Simulation summary

With r²SCAN, we obtain for orthorhombic RuB2 (+0.8% equibiaxial strain in (001)) (remark: without LO-TO splitting) a maximum zone-center phonon frequency (no LO-TO splitting) of 801 cm⁻¹.

Calculations on monoclinic WSSe (Pm) (-2.4% equibiaxial strain in (001)) with PBE+D3(BJ) (remark: without LO-TO splitting) yield a maximum zone-center phonon frequency (no LO-TO splitting) of 429 cm⁻¹. In experiments on WSSe (Janus 2H-type monolayer, P3m1), the highest zone-centre phonon is 423 cm⁻¹ (monolayer, 10 K, Raman).

Calculations on cubic NiFe2 (Fm-3m) with DFT-LDA (remark: without LO-TO splitting) yield a maximum zone-center phonon frequency (no LO-TO splitting) of 278 cm⁻¹.

Calculations on half-Heusler TiCoSb (+2.4% (111) biaxial strain, out-of-plane dimension fixed) with GGA-PBE (remark: without LO-TO splitting) yield a maximum zone-center phonon frequency (no LO-TO splitting) of 234 cm⁻¹. When unstrained TiCoSb (half-Heusler, F-43m) is measured, the highest zone-centre phonon is 264 cm⁻¹ (300 K, Raman spectroscopy).

With GGA-PBEsol, we obtain for AlAsO4 (P3221) (on the lattice of AlPO4) (remark: without LO-TO splitting) a maximum zone-center phonon frequency (no LO-TO splitting) of 993 cm⁻¹.

Calculations on a 2D sheet of GeI2 with CHGNet 0.3.0 (machine-learned potential) (remark: without LO-TO splitting) yield a maximum zone-center phonon frequency (no LO-TO splitting) of 107 cm⁻¹.

Calculations on a 2D sheet of ReSeTe with PET-OMAD-S (machine-learned potential) (remark: without LO-TO splitting) yield a maximum zone-center phonon frequency (no LO-TO splitting) of 234 cm⁻¹.

With r2SCAN+rVV10, we obtain for hexagonal GaP (P63/mmc) (remark: without LO-TO splitting) a maximum zone-center phonon frequency (no LO-TO splitting) of 457 cm⁻¹. When GaP (zincblende, F-43m) is measured, the highest zone-centre phonon is 365 cm⁻¹ (quoted experimental phonon frequency).

Calculations on cubic TlO4I (F-43m) with SevenNet-l3i5 (machine-learned potential) (remark: without LO-TO splitting) yield a maximum zone-center phonon frequency (no LO-TO splitting) of 800 cm⁻¹.

Calculations on InGa2As2Sb (Imm2) with PET-OMat-S (machine-learned potential) (remark: without LO-TO splitting) yield a maximum zone-center phonon frequency (no LO-TO splitting) of 240 cm⁻¹.

With CHGNet 0.3.0+D3(BJ) (machine-learned potential), we obtain for rhombohedral InSe (R3m) (+1.5% equibiaxial strain in (0001)) (remark: without LO-TO splitting) a maximum zone-center phonon frequency (no LO-TO splitting) of 170 cm⁻¹. In the lab, unstrained InSe (gamma (layered), R3m) shows a highest zone-centre phonon of 227 cm⁻¹ (Raman).

With GGA-PBEsol, we obtain for tetragonal TiS2 (P42/nmc) (under 8 GPa pressure) (remark: without LO-TO splitting) a maximum zone-center phonon frequency (no LO-TO splitting) of 418 cm⁻¹.

With SevenNet-0 (machine-learned potential), we obtain for YCd3 (Fm-3m) (remark: without LO-TO splitting) a maximum zone-center phonon frequency (no LO-TO splitting) of 127 cm⁻¹.

Calculations on tetragonal GeSi3 (P-4m2) with r²SCAN (remark: without LO-TO splitting) yield a maximum zone-center phonon frequency (no LO-TO splitting) of 495 cm⁻¹. As measured, Si0.75Ge0.25 (diamond-type random alloy, Fd-3m) has a highest zone-centre phonon of 502 cm⁻¹ (film, 300 K, Raman scattering).

Calculations on wurtzite BN with GGA-PBE (remark: without LO-TO splitting) yield a maximum zone-center phonon frequency (no LO-TO splitting) of 1111 cm⁻¹. Experimentally, BN (hexagonal, AA' stacking, P63/mmc) has a highest zone-centre phonon of 1366 cm⁻¹ (Raman spectroscopy).

With vdW-DF-C09, we obtain for rhombohedral PbCdSSe (R3m) (under 4 GPa pressure) (remark: without LO-TO splitting) a maximum zone-center phonon frequency (no LO-TO splitting) of 227 cm⁻¹.

Calculations on antifluorite Mg2Pb (+0.75% equibiaxial strain in (001)) with GGA-PBE (remark: without LO-TO splitting) yield a maximum zone-center phonon frequency (no LO-TO splitting) of 195 cm⁻¹.

With GGA-PBEsol, we obtain for hexagonal WN (P63mc) (remark: without LO-TO splitting) a maximum zone-center phonon frequency (no LO-TO splitting) of 730 cm⁻¹.

Calculations on rhombohedral GaAlAsSb (R3m) (+2% (0001) biaxial strain, out-of-plane dimension fixed) with PET-MAD-S 1.6+D3(BJ) (machine-learned potential) (remark: without LO-TO splitting) yield a maximum zone-center phonon frequency (no LO-TO splitting) of 327 cm⁻¹.

Calculations on trigonal In2Ga3BSb6 (P3m1) with PET-MAD-S 1.6 (machine-learned potential) (remark: without LO-TO splitting) yield a maximum zone-center phonon frequency (no LO-TO splitting) of 534 cm⁻¹.

With GGA-PBEsol, we obtain for trigonal Ga2NP (P3m1) (constrained to the Al2NP lattice) (remark: without LO-TO splitting) a maximum zone-center phonon frequency (no LO-TO splitting) of 585 cm⁻¹.

Calculations on rutile MgF2 with WC (remark: without LO-TO splitting) yield a maximum zone-center phonon frequency (no LO-TO splitting) of 510 cm⁻¹. Measurements on it find a highest zone-centre phonon of 511.2 cm⁻¹ (rutile, single crystal, 300 K, Raman spectroscopy).

Calculations on Ca2SnZrO6 (Fm-3m) (at 20 GPa) with GGA-PBEsol (remark: without LO-TO splitting) yield a maximum zone-center phonon frequency (no LO-TO splitting) of 1006 cm⁻¹.

Calculations on β-Si3N4 (P63/m) (started as P63) with GGA-PBE (remark: without LO-TO splitting) yield a maximum zone-center phonon frequency (no LO-TO splitting) of 1028 cm⁻¹. Experiment gives it a highest zone-centre phonon of 1047 cm⁻¹ (Raman).

With PET-OMAD-S (machine-learned potential), we obtain for tetragonal BaTiO3 (P4mm) (remark: without LO-TO splitting) a maximum zone-center phonon frequency (no LO-TO splitting) of 519 cm⁻¹. Experimentally, it has a highest zone-centre phonon of 515 cm⁻¹ (single crystal, Raman).

With GGA-PBE, we obtain for hexagonal Ge3Si (P-6m2) ([0001] axis strained by +2%, remaining dimensions unchanged) (remark: without LO-TO splitting) a maximum zone-center phonon frequency (no LO-TO splitting) of 422 cm⁻¹.

With PET-OMat-S (machine-learned potential), we obtain for trigonal ZnHgS2 (P3m1) (remark: without LO-TO splitting) a maximum zone-center phonon frequency (no LO-TO splitting) of 308 cm⁻¹.

With PET-OMat-S (machine-learned potential), we obtain for tetragonal Ta3SbO10 (P4mm) (remark: without LO-TO splitting) a maximum zone-center phonon frequency (no LO-TO splitting) of 1004 cm⁻¹.

With PET-MAD-S 1.6+D3(BJ) (machine-learned potential), we obtain for 2H-SnS2 (P-3m1) (remark: without LO-TO splitting) a maximum zone-center phonon frequency (no LO-TO splitting) of 354 cm⁻¹. In experiments on it, the highest zone-centre phonon is 339 cm⁻¹ (single crystal, room-temperature far-infrared reflectivity).

With PET-OMat-S (machine-learned potential), we obtain for monoclinic Pt3Ir5Si8 (Cm) (remark: without LO-TO splitting) a maximum zone-center phonon frequency (no LO-TO splitting) of 444 cm⁻¹.

Calculations on tetragonal PbSnCl4 (P4/nmm) with rVV10 (remark: without LO-TO splitting) yield a maximum zone-center phonon frequency (no LO-TO splitting) of 243 cm⁻¹.

With SevenNet-l3i5 (machine-learned potential), we obtain for rhombohedral PbLa2TiO6 (R-3) (remark: without LO-TO splitting) a maximum zone-center phonon frequency (no LO-TO splitting) of 616 cm⁻¹.